DFT results

Task: estimate the DFT-PBEsol result for a neutral Ca antisite on the Ga site (4-fold site) in Ga2ZnAuCa (Imm2) (supercell size: 25 atoms, reference: pure elements).
Answer: formation enthalpy 0.8 eV

Task: estimate the optPBE-vdW result for a (100) slab of AlNiTi2 (I4/mmm) (8.2 Å thick film).
Answer: computed Eg 0.0 eV

Task: estimate the DFT-r2SCAN result for BaAuGa (P213).
Answer: unit-cell parameter a 6.971 Å, ρ_calc 7.921 g/cm^3, mean nearest-neighbour (NN) spacing 2.795 Å and closest atom–atom distance 2.521 Å
As measured, BaAuGa (P213) has a = 6.935 Å.

Task: estimate the HISS+SOC result for a (100) slab of CuPd2Zr (Pmmn) (4.6 Å thick film).
Answer: WF 4.5 eV

Task: estimate the rev-vdW-DF2 result for a (110) slab of Pd3Te (I-4) (14.4 Å thick film).
Answer: computed Eg 0.0 eV
Experiment gives bulk Pd3Te (phase not stated) a band gap of 0 eV (a metal, no gap).

Task: estimate the MS-PBEl result for Pt2Se3Te (P2/m).
Answer: density of electronic states g(E) within roughly 0.4 eV on either side of the Fermi level 0.274 states/eV per atom

Task: estimate the DFT-r2SCAN result for K2MgH4 (I4/mmm).
Answer: average volume per atom 15 Å³ per atom
In the lab, it shows a volume of 15.82 Å³/atom (diffraction).

Q: What does mBEEF give for the neutral Ti self-interstitial in Ti5Te8 (C2/m) (in the tellurium-rich limit, using a cell of 26 atoms) (remark: doubtful: it includes the strain energy of another functional's geometry)?
A: The formation enthalpy is 1.5 eV.